Simulation summary

r²SCAN gives Ca2Pd5As2 [P4/mmm] a cell volume per atom of 18.0 Å^3/atom.
r2SCAN+rVV10 predicts that K2SnTe5 [I4/mcm] has a cell volume per atom of 34.4 Å^3/atom.
r²SCAN predicts that HfCoAs [Pnma] has a cell volume per atom of 14.6 Å^3/atom.
r²SCAN predicts that Er2Zr3Sn4 [P6_3/mcm] has a cell volume per atom of 23.8 Å^3/atom.
r²SCAN predicts that yttrium tungstate (Y2W3O12) [C2/c] has a cell volume per atom of 13.5 Å^3/atom.
r2SCAN+rVV10 gives AgZn2GaS4 [I-42m] a cell volume per atom of 20.2 Å^3/atom.
r²SCAN predicts that Ba2CuSi [Amm2] has a cell volume per atom of 31.1 Å^3/atom.
In the lab, Fe2GeO4 (Fd-3m) shows a volume of 10.63 Å³/atom (diffraction). r2SCAN+U gives iron orthogermanate (Fe2GeO4) [Pnma] a cell volume per atom of 11.6 Å^3/atom.
HSE06 predicts that Mg2WO5 [Cmcm] has a cell volume per atom of 12.0 Å^3/atom.
r²SCAN predicts that SrLa4Sn15C [P4/mmm] (no spin) has a cell volume per atom of 26.8 Å^3/atom.
As measured, TaPt3 (Pmmn) has a volume of 15.39 Å³/atom (diffraction). r2SCAN+rVV10 gives TaPt3 [Pmmn] a cell volume per atom of 15.4 Å^3/atom.
r²SCAN predicts that CrSi23O48 [C2] has a cell volume per atom of 12.7 Å^3/atom.
In the lab, InN (P63mc) shows a volume of 15.39 Å³/atom (diffraction). r2SCAN+rVV10 predicts that indium nitride (InN) (no spin) has a cell volume per atom of 15.5 Å^3/atom.
In the lab, PuPb3 (Pm-3m) shows a volume of 27.79 Å³/atom (diffraction). r²SCAN predicts that AuCu3-type PuPb3 has a cell volume per atom of 28.8 Å^3/atom.
When LaNi3 (R-3m) is measured, the volume is 15.56 Å³/atom (diffraction). r²SCAN predicts that LaNi3 [R-3m] has a cell volume per atom of 15.0 Å^3/atom.
r²SCAN predicts that Nb2BeGe [P2_1/m] has a cell volume per atom of 14.7 Å^3/atom.
r2SCAN+rVV10 predicts that Tm10S19 [P4_2/n] has a cell volume per atom of 19.2 Å^3/atom.
r²SCAN predicts that Cu7Be [Fm-3m] has a cell volume per atom of 11.1 Å^3/atom.
In experiments on HfIr3B4 (P63/m), the volume is 10.75 Å³/atom (diffraction). r²SCAN gives HfIr3B4 [P6_3/m] a cell volume per atom of 10.9 Å^3/atom.
r²SCAN gives BaTaO3 [Pm-3m] a cell volume per atom of 13.7 Å^3/atom.
r²SCAN gives Ti6ZnGa [Pm-3] a cell volume per atom of 16.0 Å^3/atom.
r²SCAN predicts that Cu64N [Fm-3m] (no spin) has a cell volume per atom of 11.4 Å^3/atom.
r²SCAN predicts that Ti3NbO8 [P2/m] has a cell volume per atom of 10.8 Å^3/atom.
r²SCAN gives La6Rh3Pt [P2_1/m] a cell volume per atom of 28.9 Å^3/atom.
Experiment gives Na2Nb4O11 (Cc) a volume of 12.04 Å³/atom (300 K, diffraction). r²SCAN predicts that Na2Nb4O11 [Cc] has a cell volume per atom of 12.2 Å^3/atom.
HSE06 predicts that BaZr2O5 [Pnma] has a cell volume per atom of 15.5 Å^3/atom.
When Ca3(BO3)2 (R-3c) is measured, the volume is 11.59 Å³/atom (diffraction). r²SCAN predicts that takedaite (calcium orthoborate) has a cell volume per atom of 11.5 Å^3/atom.
r²SCAN predicts that Y8C5 [C2/m] has a cell volume per atom of 20.9 Å^3/atom.
r²SCAN gives Sc2PtSi [Amm2] a cell volume per atom of 18.6 Å^3/atom.
r²SCAN predicts that La4IrO7 [C2/m] has a cell volume per atom of 15.5 Å^3/atom.
In experiments on Ca4TiN4 (P-1), the volume is 15.77 Å³/atom (diffraction). r2SCANh gives Ca4TiN4 [P-1] a cell volume per atom of 15.6 Å^3/atom.
r²SCAN gives NiZn2 [P4/mmm] a cell volume per atom of 14.6 Å^3/atom.